Simulation summary

Task: estimate the PBE0 result for Hg₂Zn₂SeTe₃ (P4̄m2, tetragonal).
Answer: volume 30 Å3/atom

Task: estimate the rev-vdW-DF2 result for Zr2N (P42/mnm).
Answer: volume 16 Å3/atom

Task: estimate the rigid-ion Morse (force field) result for SnGeO₄ (I4₁md, tetragonal).
Answer: volume 11 Å3/atom

Task: estimate the PBEsol result for KIBr₂ (R3̄m, rhombohedral).
Answer: volume 48 Å3/atom

Q: What does SCAN give for La₂RhNiB₂N₂ (P4̄m2, tetragonal)?
A: The volume is 13 Å3/atom.

Task: estimate the HSE06+D3(BJ) result for Hf₂S₃Te (P3m1, trigonal).
Answer: volume 23 Å3/atom

Q: What does PBEsol give for Rb₂NaRhBr₆ (P3̄m1, trigonal)?
A: The volume is 33 Å3/atom.

Q: What does LDA give for SiSn (P63mc)?
A: The volume is 26 Å3/atom.

Q: What does r2SCAN give for α-SnS?
A: The volume is 25 Å3/atom.
As measured, it has a volume of 24.19 Å³/atom (diffraction).

Task: estimate the r2SCAN result for Pt2CdGa (P4/mmm).
Answer: volume 16 Å3/atom

Task: estimate the HISS+SOC result for Pb₂Mg₂S₃Se (Pmm2, orthorhombic).
Answer: volume 29 Å3/atom

Q: What does HSE06 give for Rh₂NiSb (I4/mmm, tetragonal)?
A: The volume is 14 Å3/atom.

Task: estimate the PBEsol result for Cs₂MgZnAg₂Se₄ (C222, orthorhombic).
Answer: volume 28 Å3/atom

Q: What does r2SCAN give for RuIr3O8 (R-3)?
A: The volume is 10 Å3/atom.

Task: estimate the PBEsol result for Co2AuSi2 (P4/mbm).
Answer: volume 12 Å3/atom

Task: estimate the PBEsol result for Ti₂Rh (I4/mmm, tetragonal).
Answer: volume 15 Å3/atom

Task: estimate the PET-MAD-S 1.6 (machine-learned potential) result for Sc₄Pd₄AgAu₃ (Imm2, orthorhombic).
Answer: volume 18 Å3/atom

Q: What does SevenNet-l3i5 (machine-learned potential) give for CaAl₂Te₄ (P4/nbm, tetragonal) (-0.5% isotropic strain within the (001) plane)?
A: The volume is 32 Å3/atom.

Task: estimate the HSE06 result for K2NiF4-type Ca₂SiO₄ (-1% isotropic strain within the (100) plane).
Answer: volume 10 Å3/atom
In the lab, unstrained Ca2SiO4 (P21/c) shows a volume of 12.33 Å³/atom (diffraction).

Q: What does PBEsol give for In₂Al₃As₃Sb₂ (Imm2, orthorhombic)?
A: The volume is 27 Å3/atom.

Task: estimate the PBE0-1/3 result for HgZnSeTe (I2₁2₁2₁, orthorhombic) (under 8 GPa).
Answer: volume 25 Å3/atom

Q: What does PBEsol give for Ru₂Ir (P6̄m2, hexagonal)?
A: The volume is 14 Å3/atom.

Task: estimate the SevenNet-l3i5 (machine-learned potential) result for MnP-type ZrTe (Pnma, orthorhombic).
Answer: volume 25 Å3/atom
Measurements on it find a volume of 24.20 Å³/atom (293 K, diffraction).

Task: estimate the PBEsol result for PdNiGaAl (P4mm).
Answer: volume 13 Å3/atom